DFT results

MACE-MPA-0 (machine-learned potential) predicts that orthorhombic Al3Pt (No. 62) has a volume of 16.5 Å^3/atom.

GGA-PBEsol predicts that the (110) surface plane of orthorhombic Ag2GeS2Se (No. 36) (film thickness 18.0 Å) has an ionization energy of 5.49 eV.

HSE gives the neutral tin vacancy (site 5 of 7) in rhombohedral GeSn (No. 160) (42-atom supercell) a density of states N(E) averaged over approximately E_F ± 0.4 eV of 0.168 states/eV per atom.

r2SCAN+D4 gives a free-standing 2D crystal of gamma-indium monoselenide (No. 160) (1 layer thick) a conduction band minimum below the vacuum level of 4.22 eV. Measurements on InSe (layered, R3m) find an electron affinity of 4.45 eV (few layers).

HISS gives the (010) surface plane of monoclinic CdSe3Zn2 (No. 9) (film thickness 18.4 Å) a conduction band minimum below the vacuum level of 3.89 eV.

r2SCAN+D3(BJ)-ATM gives Br substituting for S (site 2 of 6) in a sheet of W4MoS6Te4 (1 in 18) (remark: doubtful: it includes the strain energy of another functional's geometry) a substitution energy E_sub of 1.59 eV.

GGA-PBEsol predicts that a (110) slab of GaNiTa (≈12 Å thick, Ga → In substitution at the outermost Ga sites) has an electron work function of 4.26 eV.

GAM predicts that monoclinic C3N2Ti8 (No. 12) has a density of states N(E) averaged over approximately E_F ± 0.4 eV of 0.483 states/eV per atom.

r²SCAN predicts that monoclinic rubidium copper trichloride (No. 15) has a largest on-site spin moment of 0.578 μB.

PET-OMat-S (machine-learned potential) predicts that orthorhombic CrOs4RuV6 (No. 44) has a G_VRH of 114.3 GPa, a Young's modulus E in the Hill approximation of 299.6 GPa, a highest zone-center phonon frequency of the computed cell of 299.3 1/cm, a ΔE_mix vs. Immm V6CrRu5 and Immm V6CrOs5 of -4.624 meV per atom, a ν_VRH of 0.310 and an aggregate compressional wave velocity V_P of 5.770 km s⁻¹.

DFT-LDA predicts that the neutral hydrogen vacancy (site 1 of 2) in trigonal ClH2I3Y2 (No. 156) (32-atom supercell) has a net spin magnetisation per cell of 0.997 μB and a largest on-site spin moment of 0.115 μB.

r²SCAN gives the (010) surface plane of monoclinic Ag2Cr2S6Si (No. 12) (film thickness 15.4 Å) (remark: not the ground state) a surface energy σ of 0.74 J m-2.

r²SCAN gives an aluminum substitutional on silicon (next to 1 Ir, 4 Ni and 4 Pd) in tetragonal IrNi2PdSi2 (No. 99) (substitution level 1/8) a cell parameter a of 3.494 Å, a c-axis lattice parameter of 6.102 Å, an average distance from the dopant site to its 9 nearest neighbors of 2.474 Å and a change in average atomic volume of 0.636 %.

HSE predicts that a cadmium substitutional on tin (site 1 of 8) in trigonal AuCuSn2 (No. 156) (substitution level 1/24) (remark: doubtful) has a substitution energy E_sub of 0.05 eV.

r2SCAN+D3(BJ) predicts that Ta substituting for Ge in GeS2 (P42/nmc) (1 in 8) (remark: doubtful) has a net spin magnetisation per cell of 0.111 μB and a largest on-site spin moment of 0.044 μB.

HSE gives the (110) surface plane of tetragonal MoNb4 (No. 87) (film thickness 15.4 Å) (remark: doubtful: it includes the strain energy of another functional's geometry) a surface energy σ of 2.52 J m-2.

mBEEF gives orthorhombic Al2LaSi2 (No. 69) a density of states N(E) averaged over approximately E_F ± 0.4 eV of 0.522 states/eV per atom.

HSE gives the neutral oxygen vacancy (site 2 of 3) in monoclinic BaGaO8P2 (No. 12) (36-atom cell, μ_i = μ_i(pure element)) (remark: doubtful: it includes the strain energy of another functional's geometry) a formation energy E_f of -2.75 eV.

HISS gives the neutral silver vacancy (site 4 of 4) in triclinic Ag4Al7 (No. 1) (33-atom supercell) a density of states N(E) averaged over approximately E_F ± 0.4 eV of 0.275 states/eV per atom.

GGA-PBEsol gives monoclinic CaN6Y3Zr2 (No. 12) a θ_D from the mean sound velocity of 667.2 K.

HSE gives rhombohedral Ge6SnTe8 (No. 148) a theoretical lowest direct bandgap of 0.484 eV.

mBEEF gives the (10-10) surface plane of hexagonal CoTa (No. 194) (film thickness 4.3 Å) (remark: doubtful: it includes the strain energy of another functional's geometry) a surface energy σ of 2.75 J m-2.

r²SCAN predicts that the (110) surface of TiTaFeCo (F-43m) (8.4 Å film) (remark: doubtful) has an avg. NN distance r_NN of 2.509 Å, a slab thickness between the outermost nuclei of 6.546 Å and a min. internuclear distance of 2.408 Å.

GGA-PBEsol gives a phosphorus substitutional on silicon in a sheet of silicon carbide (x_P = 6.25%) a conduction band minimum below the vacuum level of 2.99 eV.

MS-PBEl predicts that the (010) surface plane of orthorhombic Fe5Zn (No. 65) (film thickness 17.8 Å) (remark: doubtful: it includes the strain energy of another functional's geometry) has a surface energy σ of 2.70 J m-2.

HSE predicts that the (010) surface plane of monoclinic C2FeSc2 (No. 12) (film thickness 9.2 Å) (remark: doubtful) has an electron work function of 3.89 eV.

r²SCAN gives tetragonal Au18HfMn2Ta3 (No. 107) (remark: doubtful) a density of states N(E) averaged over approximately E_F ± 0.4 eV of 0.746 states/eV per atom.

r²SCAN gives a free-standing 2D crystal of rhombohedral GeO3Sn (No. 148) (N = 2 layers) an ionization energy of 5.32 eV.

BLYP predicts that the (100) surface plane of monoclinic AgAuCuSn (No. 11) (film thickness 10.2 Å) (remark: doubtful) has a density of states N(E) averaged over approximately E_F ± 0.2 eV of 0.405 states/eV per atom.

MACE-MPA-0 (machine-learned potential) predicts that rhombohedral Hg3Se2Te2Zn (No. 160) has a G_VRH of 14.41 GPa, a Young's modulus E in the Hill approximation of 38.48 GPa, an elastic stiffness constant C11 of 61.21 GPa, an elastic stiffness constant C12 of 29.63 GPa, an elastic stiffness constant C13 of 24.22 GPa and an elastic stiffness constant C33 of 72.43 GPa.

HSE predicts that cubic manganese gallate (No. 227) (remark: not the ground state) has a hole effective mass (harmonic mean over directions) of 1.732 m_0 and a largest on-site spin moment of 4.536 μB. Experiment gives it an ordered moment of 3.6 μB (cubic, for Mn, 4.2 K).

PET-OMat-S+D3(BJ) (machine-learned potential) gives tetragonal K2MgSnTe4 (No. 121) a bulk elastic modulus of 21 GPa.